Experimentally, ZrO2 (monoclinic, P21/c) has a smallest direct gap of 5.3 eV (electron energy loss spectroscopy). GW (G0W0 from PBE) gives cubic ZrO2 a calculated smallest valence-to-conduction band gap at the same k-point of 5.269 eV. GGA-PBE predicts that Pb2ZrTiO6 (space group P4mm) has a calculated smallest valence-to-conduction band gap at the same k-point of 2.107 eV. AM05 predicts that Cd2SSe (space group P-4m2) has a calculated smallest valence-to-conduction band gap at the same k-point of 0.778 eV. r²SCAN predicts that the aluminum gallium arsenide Al4Ga3As7 (space group R3m, No. 160) has a calculated smallest valence-to-conduction band gap at the same k-point of 1.221 eV. rev-vdW-DF2 predicts that the bismuth bromide BiBr (space group C2/m, No. 12) has a calculated smallest valence-to-conduction band gap at the same k-point of 0.625 eV. PBE0@PBE predicts that BaPbHf2O6 (space group P4/mmm) has a calculated smallest valence-to-conduction band gap at the same k-point of 5.602 eV. GGA-PBEsol predicts that ordered InTe0.5S0.5 (space group Fmmm, No. 69) ((010) plane strained biaxially by +3%, remaining dimensions unchanged) (remark: doubtful: the gap is so narrow that the bands may be crossed or inverted) has a calculated smallest valence-to-conduction band gap at the same k-point of 0.032 eV. PBE0 gives tetragonal BaO2 a calculated smallest valence-to-conduction band gap at the same k-point of 4.530 eV. In the lab, InP (P63mc) shows a band gap of 1.42 eV (nanostructure, 300 K, photoluminescence). RPBE gives WZ InP (uniaxial strain ∥ [0001]: +3.6%, transverse dimensions constant) a calculated smallest valence-to-conduction band gap at the same k-point of 0.521 eV. GGA-PBE gives the silver yttrium bromide Ag3YBr6 (space group Fm-3m, No. 225) a calculated smallest valence-to-conduction band gap at the same k-point of 0.826 eV. GGA-PBEsol gives GeHfO2S (space group P4/mmm, No. 123) a calculated smallest valence-to-conduction band gap at the same k-point of 1.037 eV. Experiment gives MgF2 (P42/mnm) a band gap of 12.4 eV (reflectance). HSE gives fluorite MgF2 (space group Fm-3m, No. 225) a calculated smallest valence-to-conduction band gap at the same k-point of 9.035 eV. LAK predicts that Cs2SnPbCl3Br3 (space group Pm, No. 6) (at 1.5 gigapascals) has a calculated smallest valence-to-conduction band gap at the same k-point of 1.714 eV. HSE gives MgZnNF (space group P-6m2) (-3% biaxial strain in the (0001) plane, other dimensions held) a calculated smallest valence-to-conduction band gap at the same k-point of 1.042 eV. Experimentally, BaSrTi2O6 (alloy, Pm-3m) has a smallest direct gap of 3.96 eV (film, optical transmittance). GW (G0W0 from PBE) predicts that the barium strontium titanium oxide BaSrTi2O6 (space group P4/mmm, No. 123) (+1% [001] uniaxial strain) has a calculated smallest valence-to-conduction band gap at the same k-point of 3.420 eV. GW (G0W0 from LDA) predicts that the indium gallium aluminum phosphide InGaAlP3 (space group P3m1, No. 156) (under +1.2% shear between [1-100] and [0001]) has a calculated smallest valence-to-conduction band gap at the same k-point of 1.617 eV. GW (G0W0 from PBE) gives cubic perovskite CsCaF3 (space group Pm-3m, No. 221) a calculated smallest valence-to-conduction band gap at the same k-point of 10.56 eV. GGA-PBEsol predicts that the gallium aluminum nitride Ga5AlN6 (space group Cm, No. 8) (ε_biax = +1.6% in the (001) plane) has a calculated smallest valence-to-conduction band gap at the same k-point of 2.029 eV. GGA-PBEsol gives the tantalum vanadium sulfide Ta3VS10 (space group Pm, No. 6) a calculated smallest valence-to-conduction band gap at the same k-point of 0.811 eV. Experiment gives TiO2 (anatase, I41/amd) a smallest direct gap of 3.5 eV. GW (G0W0 from LDA) gives fluorite TiO2 (space group Fm-3m) a calculated smallest valence-to-conduction band gap at the same k-point of 2.989 eV. In the lab, Mg0.25Zn0.75Te (alloy, F-43m) shows a band gap of 2.4 eV (UV-vis-NIR transmittance). HSEsol gives ordered Mg0.25Zn0.75Te (space group Cm, No. 8) a calculated smallest valence-to-conduction band gap at the same k-point of 2.145 eV. GGA-PBE gives CdZnS2 (space group P3m1) (+2% uniaxial strain along [11-20]) a calculated smallest valence-to-conduction band gap at the same k-point of 1.253 eV. GGA-PBE gives Ca3PCl3 (space group Pm-3m) a calculated smallest valence-to-conduction band gap at the same k-point of 1.753 eV. HSE06@PBE gives CdAl2Se2Te2 (space group C2, No. 5) (ε_biax = -3% in the (001) plane) a calculated smallest valence-to-conduction band gap at the same k-point of 2.212 eV. HSE06@PBE predicts that a freestanding sheet of niobium rhenium sulfide NbReS4 (in-plane strain: +2.4%, biaxial) has a calculated smallest valence-to-conduction band gap at the same k-point of 1.883 eV. HSE06@PBE gives SiSbAsO7 (space group P63) (+1.6% biaxial strain in the (11-20) plane) a calculated smallest valence-to-conduction band gap at the same k-point of 3.692 eV. In experiments on unstrained GeBiSbTe4 (trigonal, R-3m), the band gap is 0.2 eV. r2SCAN+rVV10 predicts that GeBiSbTe4 (space group R3m) (-0.5% biaxial strain in the (0001) plane) has a calculated smallest valence-to-conduction band gap at the same k-point of 0.288 eV. HSE predicts that Zr2TiSiO8 (space group I-4m2, No. 119) has a calculated smallest valence-to-conduction band gap at the same k-point of 5.380 eV. r²SCAN gives the strontium titanium tin oxide SrTi2SnO6 (space group P4/mmm, No. 123) (at 4.5 gigapascals) a calculated smallest valence-to-conduction band gap at the same k-point of 1.861 eV. r2SCANh predicts that the scandium lutetium oxide ScLuO3 (space group R32, No. 155) has a calculated smallest valence-to-conduction band gap at the same k-point of 5.877 eV. HSE predicts that In2Al2P3Sb (space group Pm, No. 6) has a calculated smallest valence-to-conduction band gap at the same k-point of 0.716 eV. rVV10 gives BaI2 (space group R-3m) a calculated smallest valence-to-conduction band gap at the same k-point of 3.358 eV.